Crystal	Symmetry	Case	Functional	Heat of formation [eV per atom]	lab value
GdPt	Pnma	at the r²SCAN equilibrium geometry	RPA	-1.23	formation enthalpy -218.6 kJ/mol, or -1.133 eV/atom (powder, direct synthesis calorimetry)